First-principles data

| Crystal | Symmetry | System | Functional | Remark | Result | lab value |
|---|---|---|---|---|---|---|
| PrBa₂SbO₆ | R-3 | neutral antisite Ba on the Pr sublattice, 40-atom cell, from the pure elements | BEEF-vdW | doubtful: it includes the strain energy of another functional's geometry | defect formation energy 2.89 eV | - |
| Cd5Se4Te | I-4 | (100) surface, 4.9 Å film | r2SCAN meta-GGA | - | electron affinity 4.06 eV | - |
| ordered Sr₀.₇₅Ca₀.₂₅Al₂ | P3m1 | Sn substituting for Al (site 1 of 4), 1 in 24 | r2SCAN meta-GGA | - | lattice constant a 5.831 Å; lattice constant c 9.478 Å; mean distance from the doped site to its 6 nearest neighbours 3.050 Å; change in volume per atom 0.903 % | - |
| Ta4Nb2C3 | P31m | neutral Ta interstitial, 27-atom cell, from the pure elements | r2SCAN meta-GGA | - | defect formation energy 8.57 eV | - |
| Ni₃Pt₅Si₈ | Pm | Co substituting for Ni (site 1 of 3), 1 in 6 | OFR2 | - | density of states within about 0.4 eV of the Fermi level 0.263 states/eV per atom | - |
| Sr₂Sb₂O₇ weberite | - | N substituting for O (site 2 of 3), 1 in 28 | HSE06 hybrid DFT | - | computed widest gap near the Fermi level 2.504 eV; computed gap between filled and empty levels 2.504 eV; net spin moment of the cell 1 μB; largest spin moment on one atom 0.723 μB | undoped Sr2Sb2O7 (weberite, Imma): band gap 4.0 eV |
| TiAuAl | P-6m2 | (11-20) surface, 6.5 Å film | MS-B86bl | doubtful: it includes the strain energy of another functional's geometry | surface energy 1.74 J/m² | - |
| 1T-TiSe₂ | P-3m1 | Mn substituting for Ti, 1 in 9 | PBEsol+DMFT | - | largest lasting moment of a d shell in the paramagnet 3.114 μB; largest instantaneous moment of a d shell 3.353 μB | - |
| LaTi7Ni4 | Cm | close pair | optPBE-vdW | - | density of states within about 0.4 eV of the Fermi level 1.347 states/eV per atom | - |
| Ga₂Ca₂Sr | P4/mbm | (101) slab, 7.7 Å film | r2SCAN meta-GGA | - | work function 2.84 eV | - |
| K₂RbP | Fm-3m | (110) slab, 16.8 Å film | DFT (PBEsol) | - | ionization potential 2.44 eV | - |
| NbAsO₅ | P4/n | Hf substituting for Nb, 1 in 4 | r2SCAN meta-GGA | - | lattice constant a 6.616 Å; lattice constant c 4.090 Å; mean distance from the doped site to its 5 nearest neighbours 2.046 Å; change in volume per atom 1.607 % | - |
| TiHf8 | P6/mmm | - | BLYP | - | computed band gap 0.00 eV | - |
| Y2HfN3 | I4/mmm | La substituting for Y, 1 in 10 | HSE06 hybrid DFT | - | density of states within about 0.4 eV of the Fermi level 0.158 states/eV per atom | - |
| 2H-WS₂ | P6₃/mmc | free-standing 2D crystal, 2 layers | DFT-LDA | - | ionization potential 5.22 eV | WS2 (R3m): ionisation energy 5.74 eV (film, 1 layer) |
| Nb2MoSe4Te2 | P3m1 | Ta substituting for Nb (site 2 of 2), 12.5% Ta | r²SCAN+rVV10 | doubtful: a missing or small moment may come from starting with too little spin, or none | spin polarisation near the Fermi level -3.06 %; net spin moment of the cell 0.724 μB; largest spin moment on one atom 0.140 μB | - |